formula, symmetry, experimental value, theory, remark, result
lithium metagermanate, Cmc21, -, revPBE, without LO-TO splitting, ω_max(Γ) 753 1/cm
zincblende indium(III) phosphide, -, volume = 25.41 Å³/atom (diffraction), LDA, -, volume 24.7 Å³ per atom
pyrite-type NiS2, Pa-3, formation enthalpy = -130 kJ/mol, HSEsol, -, formation energy from the elements -0.65 eV/atom
rhombohedral B4C, R-3m, "bulk modulus = 235 GPa (ambient, ultrasonic)", HSE06+D3, -, compression modulus 245 GPa
beryllium silicate, R-3, "a = 12.47, c = 8.25 Å (diffraction)", LDA, -, cell parameter a 12.367 Å; cell length c 8.168 Å
KB3O5, P21/c, -, r²SCAN, -, atomization energy per atom 6.32 eV/atom
lanthanum copper oxytelluride, P4/nmm, "band gap = 2.31 eV (293 K, optical absorption edge)", SCAN, -, calculated minimum direct band gap 1.36 eV
YBCO-124 (Ba2YCu4O8), -, -, optB86b-vdW, -, isotropic shear modulus 45.6 GPa; E_iso 121 GPa; Poisson coefficient ν in the isotropic approximation 0.328; elastic constant C11 259 GPa; elastic constant C12 80.0 GPa; elastic constant C13 110 GPa
tetragonal barium titanium oxide, P4mm, formation enthalpy = -1659.8 kJ/mol (298 K), GGA-PBEsol, -, formation energy from the elements -3.23 eV/atom
tantalum pentachloride, C2/m, "formation enthalpy = -859 kJ/mol (monoclinic, 298 K)", RPBE, it relaxed far from the starting structure, formation energy from the elements -1.37 eV/atom
zirconium germanate, I41/a, volume = 10.41 Å³/atom (diffraction), LAK, -, volume 10.8 Å³ per atom
B2 ScAl, Pm-3m, "a = 3.45 Å (CsCl type, 298 K)", revPBE, -, cell parameter a 3.402 Å